First-principles data

Q: What does r2SCAN+SOC give for ZrPd<sub>2</sub>Zn<sub>2</sub> intermetallic [P4/mbm] (remark: doubtful: it includes the strain energy of another functional's geometry)?
A: The formation energy per atom is -0.51 eV per atom.

Task: estimate the HISS result for silicon phosphide [R-3m].
Answer: calculated E<sub>g</sub> (direct) 3.179 eV
Experimentally, SiP (Cmc21) has a band gap of 1.71 eV.

Task: estimate the r2SCAN+D4 result for the (11-20) surface plane of BaBePH [P3m1] (17.9 Å thick film).
Answer: surface energy 0.66 J/m^2

Q: What does PBEsol give for the indium gallium aluminum nitride In<sub>2</sub>GaAl<sub>5</sub>N<sub>8</sub> [Cm]?
A: The calculated largest eigenvalue gap in the neighborhood of the Fermi level is 1.871 eV and the calculated HOMO-LUMO energy gap ΔE<sub>HL</sub> is 1.871 eV.

Q: What does HSE12s give for the (100) surface plane of LaRhSn<sub>2</sub> intermetallic [Cmcm] (4.5 Å thick film)?
A: The density of electronic states g(E) within roughly 0.2 eV on either side of the Fermi level is 0.486 states/eV per atom.

Q: What does PBEsol give for Ir substituting for Nb in fergusonite lanthanum niobate [C2/c] (substituted fraction x = 1/4)?
A: The substitution energy is 8.72 eV.

Q: What does rVV10 give for TaMo<sub>2</sub>S<sub>3</sub>Se<sub>3</sub> [Cm]?
A: The volume is 20.3 Å³ per atom.

Q: What does r²SCAN give for the (110) surface of HgZnSSe [P2221] (4.1 Å film)?
A: The electron affinity is 3.85 eV.

Q: What does HSE06+D3(BJ) give for a neutral S-on-Se antisite in TiMo3S6Se2 [Pmm2] (24-atom cell, from the pure elements) (remark: doubtful: it includes the strain energy of another functional's geometry)?
A: The formation energy E<sub>f</sub> is -0.37 eV.

Task: estimate the r²SCAN result for neutral antisite In on the Y sublattice in YAuIn intermetallic [P31m] (27-atom cell, μ<sub>i</sub> = μ<sub>i</sub>(pure element)).
Answer: formation energy E<sub>f</sub> 2.05 eV

Q: What does SG4 give for the (100) surface of RhPt2B [Pmmn] (4.2 Å film)?
A: The vacuum work function is 5.05 eV.

Task: estimate the BLYP result for the (001) surface plane of CsO<sub>4</sub>Br [I4<sub>1</sub>/amd] (11.1 Å thick film).
Answer: ionization potential 7.14 eV